Computed values

Mg3Pd (#62) by r2SCAN → states at the Fermi level 0.40 per eV per atom
C7H7ClCuN (#14) by r²SCAN+rVV10 shifted to the HSE06 gap → onset of direct absorption at 1 per μm 3.41 eV, calculated onset above band gap 0.05 eV, onset of direct absorption at 10 per μm 3.47 eV, direct absorption at 589 nm 0.00 per μm, efficiency of an ideal solar cell 0.5 μm thick by direct absorption 1.6 %
BaCu2SnSe4 (#23) by r²SCAN+rVV10 → calculated least direct gap 0.59 eV, calculated band gap with spin-orbit coupling 0.59 eV [experiment: BaCu2SnSe4 (Ama2): optical gap = 1.72 eV (roughly, at an unstated temperature); BaCu2SnSe4 (Ama2): band gap = 1.8 eV]
KHgF6 (#2) by r2SCAN → electron mass (at 19° from [011]) 45 m_e
La4Bi3 (#220) by r²SCAN+rVV10 → sizes of spin moments (with spin-orbit coupling, La) 0.27 μB, net spin moment (with spin-orbit coupling) 2.49 μB per formula unit
Ta13W3 (Amm2) by r2SCAN → volume 17.6 Å³/atom
Bi2Cu5B4O14 (#2) by r²SCAN+U → magnetisation 0.039 T
C15H11ClO4 (#4) by r²SCAN + SOC → valence spin splitting 0.00 meV, conduction spin splitting 0.00 meV